First-principles data

cubic diamond (C) / PBEsol / cell volume per atom: 6 Å3/atom [measured: volume = 5.67 Å³/atom (293 K, diffraction)]
Ag3In3Au2 in Pmm2, at 4 GPa / MACE-MPA-0 (machine-learned potential) / cell volume per atom: 19 Å3/atom
hexagonal GeSnSeTe in P-6m2 / r2SCAN+D3(BJ) / cell volume per atom: 34 Å3/atom
Ti2CoPtSi2 in P21/m, +1.2% uniaxial strain along [100] / SevenNet-0 (machine-learned potential) / cell volume per atom: 14 Å3/atom
tetragonal Hf2LaKO6 in I-42m / vdW-DF / cell volume per atom: 14 Å3/atom
SrHf2W2S6 in P4/mmm / PBEsol / cell volume per atom: 19 Å3/atom
orthorhombic HgZnMgTe3 in C2221 / PBEsol / cell volume per atom: 32 Å3/atom
tetragonal Co4LaPrP4 in P4/mmm / PBE / cell volume per atom: 16 Å3/atom
trigonal VBr2 in P-3m1 / LDA (remark: not the ground state) / cell volume per atom: 23 Å3/atom
SbBN2 in P-6m2 / rev-vdW-DF2 / cell volume per atom: 15 Å3/atom
Mg7HgSe6Te2 in Amm2 / PET-OMAD-S (machine-learned potential) / cell volume per atom: 28 Å3/atom
Sc7InN8 in C2/m, +0.75% uniaxial strain along [010] / PET-OMAD-S (machine-learned potential) / cell volume per atom: 11 Å3/atom
monoclinic GaIn3P2As2 in Cm, +0.8% equibiaxial strain in (010) / WC / cell volume per atom: 26 Å3/atom
monoclinic Mo4Se5S3 in Cm, uniaxial strain ∥ [010]: -1% / LDA / cell volume per atom: 19 Å3/atom
rhombohedral PtSr4O6 in R-3c / SevenNet-l3i5 (machine-learned potential) / cell volume per atom: 15 Å3/atom [measured: volume = 14.81 Å³/atom (diffraction)]
Ba2ZnMoO6 in Fm-3m, at 8 GPa / PBE / cell volume per atom: 13 Å3/atom
rock-salt SiC, +3% equibiaxial strain in (001) / PBEsol+D3 / cell volume per atom: 9 Å3/atom [measured: unstrained SiC (R3m): volume = 10.33 Å³/atom (diffraction)]
monoclinic NiTi3Si4 in Pm, +1.5% equibiaxial strain in (001) / PBEsol / cell volume per atom: 14 Å3/atom
orthorhombic PtZrGe2 in Pmc21 / revTPSS / cell volume per atom: 17 Å3/atom
rhombohedral Hg2TeS in R-3m / r2SCAN (remark: doubtful) / cell volume per atom: 25 Å3/atom
tetragonal PbPdLi2O4 in I-4m2 / PBE / cell volume per atom: 12 Å3/atom
hexagonal Zn2Ni7CoLa2 in P-6m2 / PET-OMat-S (machine-learned potential) / cell volume per atom: 15 Å3/atom
orthorhombic In2AlN3 in Cmcm / rev-vdW-DF2 / cell volume per atom: 13 Å3/atom
rock-salt CrN / SCAN (remark: not the ground state; doubtful) / cell volume per atom: 9 Å3/atom [measured: volume = 8.92 Å³/atom (diffraction)]
tetragonal GeBi2S2Te2 in I-4m2, at p = 8 GPa / r2SCAN+rVV10 / cell volume per atom: 26 Å3/atom
tetragonal Al3PAs2 in I-4m2, uniaxial strain ∥ [100]: -2.25% / PBE / cell volume per atom: 22 Å3/atom
tetragonal InBAs2 in P-4m2, +3% equibiaxial strain in (001) / LDA / cell volume per atom: 20 Å3/atom
spinel Ni2MnO4 / SevenNet-l3i5 (machine-learned potential) (remark: not the ground state) / cell volume per atom: 10 Å3/atom
trigonal ZnCdS2 in P3m1, -3% equibiaxial strain in (11-20) / Stillinger-Weber (force field) / cell volume per atom: 21 Å3/atom
monoclinic NbRuO4 in P21/c / PBE / cell volume per atom: 11 Å3/atom
tetragonal WRuO5 in I4mm, at p = 6 GPa / PBEsol / cell volume per atom: 16 Å3/atom
MnCl2 in C2/m, +1% uniaxial strain along [100] / vdW-DF-cx / cell volume per atom: 22 Å3/atom